Computed values

orthorhombic B3P2Sb in Cmc21 by SevenNet-l3i5 (machine-learned potential) => cell volume per atom 13.7 Å³/atom
hexagonal Mg2ZnO3 in P-6m2, under uniaxial strain of +2.4% in the [1-100] direction, other dimensions fixed by DFT-PBE => strain energy 3.379 meV per atom, uniaxial stress (tension positive) 4.179 GPa
w-InN by LAK => cell volume per atom 16.2 Å³/atom; vs measured: volume = 15.39 Å³/atom (diffraction)
orthorhombic ZrTiO4 in Cmmm by HSE03 => calculated lowest direct bandgap 3.490 eV; vs measured: ZrTiO4 (alloy, Pbcn): band gap = 3.65 eV (diffuse reflectance at room temperature)
vacancy-ordered double perovskite Rb2PtI6, (001) plane strained biaxially by -3% by DFT-PBEsol => strain energy 4.312 meV per atom, average of the two in-plane principal stresses (tension taken as positive) -0.566 GPa
rock-salt SnSb in Fm-3m, +1.6% biaxial strain in the (001) plane by DFT-PBEsol (remark: without LO-TO splitting) => ω_max(Γ) 102 cm⁻¹
orthorhombic K2MgCrF7 in Imma by PBE+U => highest spin magnetic moment among all atomic sites 2.910 μB
orthorhombic GeSc2Se2Te2 in Pmm2, (010) plane strained biaxially by -0.75% by DFT-PBE => cell volume per atom 26.4 Å³/atom
monoclinic NbWMo2S8 in Cm, +1.2% uniaxial strain parallel to [010] by GFN1-xTB (tight binding) (remark: doubtful: the average over energy may be far from the value at the Fermi level itself, and can even change the other way) => density of electronic states g(E) within roughly 0.4 eV on either side of the Fermi level 0.362 states/eV per atom
hexagonal Mn2TeSe in P-6m2, at p = 3 GPa by CHGNet 0.3.0 (machine-learned potential) => cell volume per atom 28.1 Å³/atom
trigonal GeSi2 in P3m1 by DFT (LDA) => enthalpy of formation 0.03 eV per atom
monoclinic RuCo in C2/m, +1.5% uniaxial strain parallel to [010] by DFT-PBE => cell volume per atom 12.3 Å³/atom
monoclinic GeSi5N8 in Pm by DFT-PBE (remark: doubtful: it includes the strain energy of another functional's geometry) => enthalpy of formation -0.82 eV per atom
orthorhombic TaTiWMo in Pmmn, -1.5% uniaxial strain parallel to [100] by MACE-MPA-0 (machine-learned potential) => strain energy 3.076 meV per atom, uniaxial stress (tension positive) -3.925 GPa
m-HfO2 by DFT (LDA) (remark: doubtful: it includes the strain energy of another functional's geometry) => enthalpy of formation -3.90 eV per atom; vs measured: formation enthalpy = -1144.7 kJ/mol (monoclinic, 298 K)
monoclinic ZrHfSi2 in P21/m by DFT-PBEsol => mean distance d_avg of the 7 nearest atoms from the Hf site 2.748 Å
monoclinic Cd6Se5Te in Cm, (100) plane strained biaxially by -1.6% by DFT (LDA) => cell length a 22.76 Å, lattice constant b 4.241 Å, cell parameter along the c axis 6.927 Å, ρ_calc 5.945 g/cc, mean nearest-neighbour (NN) spacing 2.609 Å, minimum first-shell distance around Te 2.731 Å
K2PbSnI6 in P4/mmm by DFT-PBE => ρ_calc 3.827 g/cc, mean nearest-neighbour (NN) spacing 3.398 Å, cell length a 6.324 Å, cell parameter along the c axis 12.64 Å, mean distance d_avg of the 12 nearest atoms from the K site 4.472 Å
GeSi4C5 in I-4m2 by DFT-PBE => lowest optical phonon frequency at Γ (imaginary shown as negative) 183.4 cm⁻¹, average electronic part of the relative permittivity 7.210, polarization-averaged long-wavelength refractive index 2.685
Ba2LaTaO6 in C2/m by DFT-HSE06 => calculated lowest direct bandgap 5.280 eV
trigonal TiTaNbC3 in P-3m1, P-3m1 configuration, 0% heteroatomic pairs by DFT-PBE (remark: doubtful: it includes the strain energy of another functional's geometry) => enthalpy of formation -0.76 eV per atom
Hf3TiO8 in P2/m, at 3 GPa by DFT-HSE06 => calculated lowest direct bandgap 3.919 eV
Cu2InAlO4 in P-6m2, at 4 GPa by PBE+D3 => calculated band gap Eg 0.59 eV
Bi2RuFeO6 in R3, +2% biaxial strain in the (0001) plane by DFT-PBEsol => spin polarisation in the vicinity of the Fermi level 18.99 %, highest spin magnetic moment among all atomic sites 3.609 μB, strain energy 7.175 meV per atom, average of the two in-plane principal stresses (tension taken as positive) 4.964 GPa
rhombohedral MnHgTe2 in R3m by DFT (LDA) (remark: not the ground state) => highest spin magnetic moment among all atomic sites 4.672 μB
trigonal In5Ga3Se6S2 in P3m1, -1.6% uniaxial strain parallel to [0001] by PBE+D3(BJ) => me* 0.08 m_0
trigonal Nb4V2C3N3 in P3m1, +3% biaxial (11-20) strain at constant perpendicular cell length by DFT-PBEsol => mean nearest-neighbour (NN) spacing 2.143 Å, minimum first-shell distance around C 2.033 Å, maximum first-shell C–neighbour separation r_max 2.298 Å
β-Cu2HgI4, (100) plane strained biaxially by +2.4% by DFT (LDA) => hole conductivity effective mass (directional harmonic mean) 0.367 m_0, strain energy 2.212 meV per atom, average of the two in-plane principal stresses (tension taken as positive) 0.467 GPa
monoclinic SiC in Cm, +1.6% uniaxial strain parallel to [010] by DFT-PBE => cell volume per atom 11.1 Å³/atom; vs measured: unstrained SiC (24-layer polytype, R3m): volume = 10.37 Å³/atom (diffraction)
monoclinic RhCo4Ni in Cm, +3% biaxial (001) strain at constant perpendicular cell length by PET-OMat-S (machine-learned potential) => strain energy 24.96 meV per atom, average of the two in-plane principal stresses (tension taken as positive) 11.00 GPa
orthorhombic Pb2TiSnO6 in Pmm2, (100) plane strained biaxially by -0.75% by DFT-PBE => maximum first-shell Sn–neighbour separation r_max 2.216 Å, strain perpendicular to the (100) plane 0.577 %
Ag2SnF6 in P-31m by DFT-PBE => ρ_calc 5.061 g/cc, mean nearest-neighbour (NN) spacing 2.119 Å, cell length a 5.749 Å, cell parameter along the c axis 5.139 Å, mean distance d_avg of the 6 nearest atoms from the Ag site 2.504 Å